Computed values

compound & space group & case & method & remark & enthalpy of formation [eV/atom] & experiment \\
\hline
GeSi2N4 & Pm & - & PET-OMAD-S (machine-learned potential) & - & -0.89 & - \\
GaAlSe3 (gallium aluminum selenide) & Pmn21 & - & PBE & - & -0.61 & - \\
BaMg2PAs & P4mm & - & PBE & - & -0.88 & - \\
Cu2ZnSnS4 & I-42m & - & PET-OMat-S+D3(BJ) (machine-learned potential) & - & -0.53 & Cu2ZnSnS4 (I-4): formation enthalpy -467.6 kJ/mol, or -0.6058 eV/atom \\
Ge11Sn & Cm & - & r²SCAN & - & 0.02 & - \\
Hf4Ga3Al intermetallic & Pmmm & - & RPBE & - & -0.36 & - \\
VWC2 (vanadium tungsten carbide) & P-6m2 & - & PET-MAD-S 1.6 (machine-learned potential) & - & -0.26 & - \\
WMoSe4 & P-6m2 & - & LDA & doubtful: it includes the strain energy of another functional's geometry & -0.65 & - \\
PbVGe2 (lead vanadium germanide) & P3m1 & - & PET-OMat-S (machine-learned potential) & - & 0.24 & - \\
TaWSe8 (tantalum tungsten selenide) & P422 & - & PBE & - & -0.34 & - \\
SrY intermetallic & Cmmm & - & PBEsol & - & 0.25 & - \\
Ba2SrTi3O9 & Cmmm & - & PBEsol & - & -3.27 & - \\
MgHgW2O8 (magnesium mercury tungsten oxide) & P2 & - & TPSS & doubtful: it includes the strain energy of another functional's geometry & -1.92 & - \\
Ti4CrAs & P4/mcc & - & PBE & - & -0.26 & - \\
CuPdNiGa intermetallic & F-43m & - & PW91 & - & -0.30 & - \\
InBNAs & P-6m2 & - & r²SCAN+D3(BJ) & - & 0.37 & - \\
Hf2ZrSiO8 & Cmm2 & - & MACE-MPA-0 (machine-learned potential) & - & -3.32 & - \\
Ga4Se3Te3 & - & sheet & revTPSS & doubtful: it includes the strain energy of another functional's geometry & -0.32 & - \\
α-BiI & - & relaxed from C2/m polymorph 2 & PET-OMat-S (machine-learned potential) & doubtful: it includes the strain energy of another functional's geometry & -0.35 & - \\
In2B2N3P & Pmm2 & - & rSCAN & doubtful: it includes the strain energy of another functional's geometry & 0.13 & - \\
MgAg2Au & Fm-3m & - & PET-OMAD-S (machine-learned potential) & - & -0.22 & - \\
MgBi2 intermetallic & P6/mmm & - & SevenNet-l3i5 (machine-learned potential) & - & 0.07 & - \\
Ni3PdGe4 & Pm & - & SevenNet-0 (machine-learned potential) & - & -0.34 & - \\
LuGaAl2O6 (lutetium gallium aluminum oxide) & R3 & - & PBE & - & -2.78 & - \\